Calculated properties

VP (P63/mmc), started as wurtzite | PBEsol | mean atomic volume 16.0 Å³ per atom; vs experiment: volume = 13.62 Å³/atom (diffraction)
Ca2 La1 Nb1 O6 (R3, rhombohedral), +2% isotropic strain within the (0001) plane | LDA | mean atomic volume 14.0 Å³ per atom
Ta3 Ti1 (Cmcm, orthorhombic) | HSE06 | theoretical band gap E_g 0.00 eV
PbCl2 (Fm-3m) | LDA | mean atomic volume 26.9 Å³ per atom; vs experiment: PbCl2 (Pnma): volume = 25.91 Å³/atom (diffraction)
In2 Pt3 Sr1 (P6/mmm, hexagonal), lattice parameters set to SrPt3Al2 values | r²SCAN | lowest zone-center optical phonon frequency (negative if imaginary) 25.91 cm-1
Sc6B2InSn (Fm-3m) | PBEsol | density of states within about 0.4 eV of the Fermi energy 0.702 states/eV per atom | VRH shear modulus G 68.13 GPa | VRH Young's modulus 161.8 GPa | Γ-point frequency of the computational cell's topmost phonon branch 548.2 cm-1 | excess enthalpy over a mechanical mixture of Pm-3m Sc3BSn and Pm-3m Sc3BIn -6.360 meV per atom | Poisson's ratio (Voigt–Reuss–Hill average) 0.187
BaScLiSSe2 (Cmcm), +1% biaxial strain in the (100) plane | HSE06 | mean atomic volume 23.7 Å³ per atom
CuIrSiS4 (Imma) | r²SCAN | lowest zone-center optical phonon frequency (negative if imaginary) 112.6 cm-1 | directionally averaged lattice thermal conductivity κ_L at 300 K 16.97 W/(m K) | directionally averaged lattice thermal conductivity at 300 K without isotope scattering 17.11 W/(m K)
P2 Si1 Sn1 (I-42d, tetragonal) | r²SCAN (remark: without LO-TO splitting) | highest optical phonon frequency at Γ 482 cm-1
Hf1 Ni2 Si8 Ti1 (P2/m, monoclinic) | PBEsol | ΔH_f -0.42 eV per atom
S1 Se3 Sn1 V1 (Cm, monoclinic), lattice parameters set to ZrSnSSe3 values | r2SCAN+D3(BJ) | magnetization M 0.17 Bohr magnetons per atom
K2InBiCl6 (R3), +3.38% shear strain between [11-20] and [0001] | PBEsol | lowest zone-center optical phonon frequency (negative if imaginary) 49.78 cm-1 | mean clamped-ion dielectric constant 3.821 | orientationally averaged refractive index in the long-wavelength limit 1.955